Simulation summary

AuLuSi (P-6m2), +1.5% uniaxial strain along [0001] by GGA-PBEsol → volume 18.8 Å3/atom; vs expt.: unstrained AuLuSi (P-6m2): volume = 18.79 Å³/atom (diffraction)